Computed values

GeSi5N8 (Pm), +2% biaxial strain in the (001) plane, other dimensions held | mBJ | theoretical band gap: 5.06 eV
Cu | PBE | elastic constant C44: 78.46 GPa [experiment: C44 75 GPa (cubic, single crystal, 298 K)]
ZrN (P63/mmc), -1.6% biaxial strain in the (0001) plane | WC | density of states within about 0.2 eV of the Fermi level: 0.278 states/eV per atom
Al3V3N8 (P-6, hexagonal), under uniaxial strain of +0.8% in the [1-100] direction | PBEsol | volume: 12.4 Å³ per atom
HgRuAs2 (R3m, rhombohedral) | r2SCAN+rVV10 | density of states within about 0.2 eV of the Fermi level: 0.796 states/eV per atom | mean Fermi velocity: 3.769 10⁵ m/s
ordered MgCl1.5Br0.5 (P-6m2, hexagonal) | PBEsol | lattice constant a: 4.316 Å | lattice constant c: 9.817 Å | density: 2.462 g/cm³ | mean distance to the nearest neighbour: 2.440 Å
SnTi2O6 (C222, orthorhombic) | PBE | volume: 21.4 Å³ per atom
TaVC2 (P4/mmm, tetragonal) | MACE-MPA-0 (machine-learned potential) | volume: 10.2 Å³ per atom
SrZn2Sb2 (P-3m1, trigonal), at 6 GPa | PBEsol | change in volume: -9.509 %
SnGe2N4 (R3m, rhombohedral) | rev-vdW-DF2 (remark: doubtful) | hole mass (harmonic mean over directions): 0.884 m_e
FeCoNi (I4mm, tetragonal), biaxially strained by +2% in the (100) plane | PBE | lattice constant c: 11.04 Å | density: 8.374 g/cm³ | mean distance to the nearest neighbour: 2.452 Å | shortest distance from Fe to its first shell of neighbours: 2.452 Å | longest distance from Fe to its first shell of neighbours: 2.580 Å | strain normal to the (100) plane: -1.517 %
ordered CuZnAs0.25P0.75 (P-43m, cubic) | SevenNet-0 (machine-learned potential) | lowest optical phonon at the zone centre (negative if imaginary): -26.84 cm⁻¹
LiH2OI (Cmcm, orthorhombic) | PBEsol (remark: doubtful) | hole mass (harmonic mean over directions): 0.770 m_e
RuCoIrPtSi8 (Pmm2, orthorhombic) | PBEsol | lattice constant a: 3.854 Å | lattice constant b: 5.937 Å | lattice constant c: 7.600 Å | density: 7.372 g/cm³ | mean distance to the nearest neighbour: 2.359 Å | shortest distance from Pt to its first shell of neighbours: 2.490 Å
BaZrSi2 (Amm2) | PBEsol | density of states at the Fermi level: 0.624 states/eV per atom | mean Fermi velocity: 3.226 10⁵ m/s
PbHfO3 (I4/m) | r2SCAN | hole mass (harmonic mean over directions): 1.174 m_e
AgP2 (P21/c, monoclinic), +1.5% shear deformation between [001] and [010] | LAK | theoretical band gap: 1.08 eV
rock-salt CdS (Fm-3m) | LDA | bulk modulus: 97 GPa [experiment: CdS (P63mc): bulk modulus 62 GPa]
CuPt-type In0.5Ga0.5P | PBEsol+D3(BJ) | theoretical smallest direct gap: 0.696 eV [experiment: band gap 1.8 eV (CuPt-ordered, 298 K, approximate, spontaneously ordered sample)]
CsCu3S2 (P-3m1), -3% uniaxial strain along [1-100] | r2SCAN+D3(BJ) (remark: doubtful) | mean electron effective mass: 0.47 electron masses
IrNi2Si6 (I4/mmm) | LDA | density of states within about 0.2 eV of the Fermi level: 0.183 states/eV per atom
cubic perovskite SrTiO3, biaxially strained by +2.4% in the (001) plane | PBE | energy relative to the unstrained cell: 13.76 meV/atom | mean in-plane stress, positive in tension: 7.410 GPa
SrAl4 (I4/mmm, tetragonal) | PET-OMat-S (machine-learned potential) | volume: 22.3 Å³ per atom
VTi3O8 (C222, orthorhombic) | PBE | net magnetic moment: 0.08 μB per atom
ordered ZrGe0.5Si0.5S (P-4m2, tetragonal), biaxially strained by +0.8% in the (001) plane | PBEsol | volume: 17.1 Å³ per atom
zinc-blende AlAs (F-43m), -3% biaxial strain in the (001) plane | PBE | volume: 22.8 Å³ per atom [experiment: unstrained AlAs (F-43m): volume 22.67 Å³/atom (diffraction)]
ordered InGa0.5Al0.5S3 (P-6m2, hexagonal) | LDA | hole mass (harmonic mean over directions): 0.776 m_e
O3-LiCoO2 | PBEsol | lattice constant a: 2.815 Å | lattice constant c: 13.80 Å | density: 5.149 g/cm³ | mean distance to the nearest neighbour: 1.951 Å | shortest distance from O to its first shell of neighbours: 1.908 Å | longest distance from O to its first shell of neighbours: 2.082 Å [experiment: a = 2.82, c = 14.06 Å (layered), density 5.06 g/cm³ (α-NaFeO2 type, theoretical density of the crystal)]
SiO2 (Fddd, orthorhombic), under uniaxial strain of +2.4% in the [001] direction | Tersoff (force field) | volume: 15.0 Å³ per atom [experiment: unstrained SiO2 (P3221): volume 12.58 Å³/atom (298 K, diffraction)]
hcp Ir, biaxially strained by +2% in the (0001) plane | MEAM (force field) | volume: 14.6 Å³ per atom [experiment: unstrained Ir (Fm-3m): volume 14.15 Å³/atom (diffraction)]
CsCuTiN2 (P-4m2, tetragonal) | PBEsol | density: 5.253 g/cm³ | mean distance to the nearest neighbour: 2.215 Å | lattice constant a: 3.584 Å | lattice constant c: 6.702 Å | mean distance from the Cs site to its 10 nearest neighbours: 3.312 Å
Sc2AlN3 (P-3m1, trigonal), under uniaxial strain of +2.4% in the [0001] direction | PBEsol | hole mass (harmonic mean over directions): 0.464 m_e